CrNbO4 (Cmmm), spins alternating (010) planes by DFT-r2SCAN (remark: doubtful: it includes the strain energy of another functional's geometry) => energy relative to the FM-initialized state -8.52 meV per Cr atom
O3-NaCoO2 (R-3m) by SCAN => volume per atom 9.3 A^3/atom
WTe2, sheet, +1.5% uniaxial strain along a shortest lattice vector by DFT-PBEsol => IP 4.78 eV
rhombohedral Sb, at 3 GPa by DFT-PBEsol => lowest zone-center optical phonon frequency (negative if imaginary) 75.45 cm^-1
RuPtNi2Ge4 (Pm), +1.5% biaxial strain in the (010) plane by DFT (LDA) => volume per atom 14.0 A^3/atom
Pb2TeO5 (C2/c) by DFT-PBEsol => volume per atom 14.7 A^3/atom [measured: volume = 14.66 Å³/atom (diffraction)]
Sn2SrCaHf4O12 (I4/mmm) by MACE-MPA-0 (machine-learned potential) => formation energy per atom -3.06 eV atom⁻¹
Li4GeSiP4 (Amm2), on the lattice of Li4PbSiP4 by DFT-PBE => electronic density of states near the Fermi level (within about 0.2 eV) 0.214 states/eV per atom
GeSi3 (Cm), +1% uniaxial strain along [100] by DFT-PBEsol => electron effective mass m* 0.27 m_e
LaAgPb5 (P4/mmm), +1.5% biaxial strain in the (001) plane, other dimensions held by DFT-PBE => electronic density of states near the Fermi level (within about 0.2 eV) 0.481 states/eV per atom, avg. in-plane stress (+ = tension) 1.195 GPa
TiSSe (C2/m) by rev-vdW-DF2 => electronic density of states near the Fermi level (within about 0.2 eV) 0.190 states/eV per atom
diamond cubic Si (Fd-3m) by rev-vdW-DF2 => bulk modulus K 89 GPa [measured: bulk modulus = 97.88 GPa (diamond)]
ScSb3Se4Te2 (R3m) by PET-OMat-S+D3(BJ) (machine-learned potential) => bulk modulus K 37 GPa
cubic BaZrO3 (Pm-3m), at 8 GPa, started as Amm2 by HSE06@PBE => theoretical band gap 5.13 eV [measured: BaZrO3 (perovskite, Pm-3m) at ambient pressure: band gap = 5.0 eV (powder, optical spectroscopy)]
delafossite CuRhO2 (R-3m), +3% biaxial strain in the (0001) plane by DFT-PBEsol (remark: doubtful) => average high-frequency dielectric constant 11.89, zero-frequency electronic refractive index (directional average) 3.448
Cd4SeTe3 (R3m) by DFT-PBEsol => a-axis length 4.524 Å, cell length c 44.25 Å, density 5.790 g/cc, nearest-neighbor distance averaged over all atoms 2.744 Å
cubic perovskite BaTiO3, +1% uniaxial strain along [110] by DFT-r2SCAN => volume per atom 12.8 A^3/atom [measured: unstrained BaTiO3 (Pm-3m): volume = 12.86 Å³/atom (diffraction)]
PtCoAl (P3m1) by PET-OMat-S (machine-learned potential) => volume per atom 13.6 A^3/atom
NaLi2F3 (Immm), at 4.5 GPa by DFT-PBEsol => theoretical band gap 7.83 eV
nevskite (BiSe), -4.5% biaxial strain in the (0001) plane, other dimensions held by r2SCAN+D3(BJ) => theoretical band gap 0.00 eV
RuNiSi4 (R-3m) by DFT-r2SCAN => a-axis length 3.859 Å, cell length c 19.40 Å, density 5.418 g/cc, nearest-neighbor distance averaged over all atoms 2.350 Å
SnWS4 (Imma) by DFT-PBE => electronic density of states near the Fermi level (within about 0.4 eV) 0.375 states/eV per atom
CsSbF6 (R-3) by GW (G0W0@PBE) => theoretical band gap 9.57 eV
BiSbSeTe2, sheet, +1.5% uniaxial strain in its plane, at right angles to a shortest lattice vector by DFT-PBEsol => electron effective mass m* 0.09 m_e